Simulation summary

GaInSSe, sheet, -1.5% in-plane biaxial strain; DFT (PBEsol) (remark: doubtful); electron affinity: 4.20 eV
HfLaNO2 (space group Pmma, No. 51); SevenNet-l3i5 (machine-learned potential); average volume per atom: 14.3 Å³ per atom
D022 VNi3 (space group I4/mmm), +1% uniaxial strain along [001]; DFT (PBEsol); mean ε_trans: -0.333 %
Hf2S3Se5V2, sheet, in the Hf2Sn2S3Se5 lattice; DFT-LDA; work function φ: 5.96 eV
WTe2, sheet, +1.5% biaxial strain in its plane; DFT-LDA; electron affinity: 3.96 eV
GaLi2Pt (space group F-43m, No. 216), (110) in-plane biaxial strain of +3%; SevenNet-l3i5 (machine-learned potential); average volume per atom: 14.5 Å³ per atom; vs experiment: unstrained GaLi2Pt (F-43m): volume 13.97 Å³/atom (diffraction)
Ge3Si3Sn2 (space group Pm, No. 6), (001) in-plane biaxial strain of +2.4%; DFT (r2SCAN); longest Sn–X distance (X = first-shell neighbor): 2.643 Å; (001) out-of-plane strain: -1.033 %
NaPd10Y (space group P6/mmm, No. 191), ε_[0001] = +1.6%, uniaxial; DFT (PBEsol); density of states N(E) averaged over approximately E_F ± 0.4 eV: 0.827 states/eV per atom; strain energy E_s: 2.756 meV/atom; uniaxial stress (tension positive): 3.247 GPa
Hf3O8Zr (space group P1, No. 1); DFT (PBEsol); longest Zr–X distance (X = first-shell neighbor): 2.244 Å
Al5InSe3Te3, sheet, +4% in-plane biaxial strain; DFT-LDA; hole conductivity effective mass (directional harmonic mean): 2.131 m0; strain energy E_s: 25.96 meV/atom; average in-plane stress σ_2D (+ tensile, − compressive): 2.889 N/m
HfO4V (space group Pmmn, No. 59), under 8 GPa; SevenNet-0 (machine-learned potential); average volume per atom: 10.3 Å³ per atom
AlInO3 (space group Cm, No. 8); RPBE (remark: doubtful: it includes the strain energy of another functional's geometry); formation enthalpy: -1.92 eV/atom
AlCoGaPd (space group P4mm, No. 99), under 4 GPa; DFT (PBEsol); ΔV/V_0: -2.090 %
PtSi3Ti4 (space group Pm, No. 6), ε_[001] = -3%, uniaxial; DFT (PBE); average volume per atom: 15.5 Å³ per atom
TiMoSeS (space group P3m1), +0.75% uniaxial strain along [11-20]; DFT-LDA; density of states N(E) averaged over approximately E_F ± 0.2 eV: 0.670 states/eV per atom; ⟨v_F⟩: 3.879 10⁵ m/s; strain energy E_s: 0.539 meV/atom; uniaxial stress (tension positive): 1.399 GPa
Fe4Pt5Ni7 (space group P-4m2), +1.5% shear strain between [100] and [001]; DFT (PBEsol); density of states N(E) averaged over approximately E_F ± 0.4 eV: 0.901 states/eV per atom; spin polarization near E_F: -51.42 %; maximum atom-resolved spin moment: 3.025 μ_B; strain energy E_s: 1.119 meV/atom; shear stress τ: 1.968 GPa
S4SnZr, sheet, uniaxially strained in-plane by +2.4%, normal to a shortest lattice vector, remaining dimensions unchanged; DFT (r2SCAN); average nearest-neighbor distance: 2.560 Å; distance between the outermost atomic planes: 2.863 Å; minimum first-shell distance around S: 2.558 Å; longest S–X distance (X = first-shell neighbor): 2.654 Å
CdZnI4, sheet; LDA+U; hole conductivity effective mass (directional harmonic mean): 0.500 m0
MoNb2ReS8 (space group Pmm2, No. 25); DFT-LDA; density of states N(E) averaged over approximately E_F ± 0.4 eV: 0.247 states/eV per atom
GeSSe3Sn (space group Pm, No. 6); HSEsol (remark: doubtful: the step to a band edge, which was taken from another method's bands, may not hold here); calculated band gap E_g: 0.49 eV
O6PbSn2Sr (space group P4mm, No. 99); SevenNet-0 (machine-learned potential); average volume per atom: 14.1 Å³ per atom
TaNbO5 (space group Pm), +2% biaxial strain in the (001) plane; DFT (r2SCAN) (remark: doubtful); average electron effective mass: 0.47 m0
rutile titanium dioxide (space group P4_2/mnm, No. 136); DFT (PBEsol); lowest zone-center optical phonon frequency (negative if imaginary): 89.27 1/cm
Cd4SSe2Te (space group P3m1), -1.5% biaxial strain in the (0001) plane; Stillinger-Weber (force field); strain energy E_s: 4.157 meV/atom; average in-plane stress (σ_xx + σ_yy)/2 (tensile > 0): -1.600 GPa